DFT-r2SCAN gives HFeOSe in Pm, No. 6 ((010)-plane biaxial strain: -1%) a calculated bandgap of 0.00 eV.
DFT-HSE06 predicts that Cu9In4 in P-43m, No. 215 has a calculated bandgap of 0.00 eV.
r²SCAN-L predicts that W6Ni7 in R-3m, No. 166 ((0001)-plane biaxial strain: +0.5%) has a calculated bandgap of 0.00 eV.
r²SCAN0 predicts that C10H12N2 in Cc, No. 9 (under 2 GPa) has a calculated bandgap of 4.54 eV.
DFT-PBEsol gives As4Te3 in R-3m (-0.8% biaxial strain in the (0001) plane) a calculated bandgap of 0.00 eV.
r²SCAN+rVV10 predicts that MoS2 in Pa-3, No. 205 (under 2 GPa) has a calculated bandgap of 0.00 eV.
DFT-PBEsol gives BaCa2Hg4 in Immm, No. 71 a calculated bandgap of 0.00 eV.
DFT-HSE06 predicts that CsKBi3 in Fmmm has a calculated bandgap of 0.00 eV.
DFT-HSE06 predicts that TlFeSe2 in C2/m, No. 12 (ε_[010] = -3%, uniaxial) (remark: not the ground state; doubtful) has a calculated bandgap of 0.00 eV. Measurements on unstrained TlFeSe2 (C2/m) find a band gap of 0.68 eV (electrical conductivity vs temperature).
DFT-r2SCAN gives Zr4Pd4In2BiSb in I-4, No. 82 (biaxially strained by +1.5% in the (001) plane, cell otherwise fixed) a calculated bandgap of 0.48 eV.
DFT-PBEsol predicts that Fe4CoNi3 in P4/mmm, No. 123 has a calculated bandgap of 0.00 eV.
BEEF-vdW gives Co4Pd3Ni3 in P3m1 (-2% uniaxial strain along [11-20]) a calculated bandgap of 0.00 eV.
vdW-DF-cx predicts that ordered Ba3Mg0.5Hg0.5 in I4/mmm, No. 139 has a calculated bandgap of 0.00 eV.
HSE12s+SOC gives TaSi2 in Cmcm, No. 63 (constrained to the ZrSi2 lattice) a calculated bandgap of 0.00 eV. Experiment gives unstrained TaSi2 (P6422) a band gap of 0 eV (a metal, no gap).
DFT-HSE06 gives Lu3Sc3Al2N in Fmm2 a calculated bandgap of 0.00 eV.
DFT-HSE06 gives MoCr3Al2C2 in P3m1 (+0.5% biaxial strain in the (10-10) plane) a calculated bandgap of 0.00 eV.
r²SCAN+rVV10 gives La4ScGa3O12 in P-1 (on the lattice of La4AlGa3O12) a calculated bandgap of 4.97 eV.
DFT-PBEsol gives Ti3MoRu2 in P-3m1, No. 164 a calculated bandgap of 0.00 eV.
DFT (LDA) gives BiAs2InSe2Te4 in Pm, No. 6 (remark: doubtful: the gap is so narrow that the bands may be crossed or inverted) a calculated bandgap of 0.10 eV.
GAM gives MAX-phase Ta2GaC ((0001)-plane biaxial strain: -2%) a calculated bandgap of 0.00 eV.
DFT-r2SCAN gives Ti6AlGaN2 in Amm2, No. 38 (constrained to the Zr6AlGaN2 lattice) a calculated bandgap of 0.00 eV.
HISS gives ScRhSnAl4 in P4/mmm, No. 123 ((100)-plane biaxial strain: -0.5%) a calculated bandgap of 0.00 eV.
BEEF-vdW gives In3HfRh8 in P3m1, No. 156 (constrained to the Cd3HfRh8 lattice) a calculated bandgap of 0.00 eV.
DFT-r2SCAN predicts that In2Ga2SbTe3 in Imm2 has a calculated bandgap of 0.00 eV.
HSE12 predicts that Mn3NP in Cmcm, No. 63 (FM ordering) has a calculated bandgap of 0.00 eV.
HSE06@PBE gives LaYAl2O6 in R32, No. 155 a calculated bandgap of 6.59 eV.
MN12-L gives Mg3Cu2Zn2P4 in P-3m1, No. 164 (remark: doubtful: the gap is so narrow that the bands may be crossed or inverted) a calculated bandgap of 0.11 eV.
HISS predicts that Zr3Ti3Ta2N2 in Fmmm has a calculated bandgap of 0.00 eV.
HSE12s gives TaHf7N4 in P3m1, No. 156 (constrained to the TaNb7N4 lattice) a calculated bandgap of 0.00 eV.
M06-2X predicts that BaSrTi2Sn4O12 in I4mm (+1% biaxial strain in the (001) plane) has a calculated bandgap of 5.32 eV.
DD-r²SCANH gives C18H8N4O2 in C2/m (at 1 GPa) a calculated bandgap of 3.74 eV.
DFT-HSE06 gives Cd2SnZn2Te5 in Cc (remark: doubtful: the cells may differ in a second way, such as a distortion that only some of them made, so their differences needn't come from the stated change) a calculated bandgap of 1.72 eV.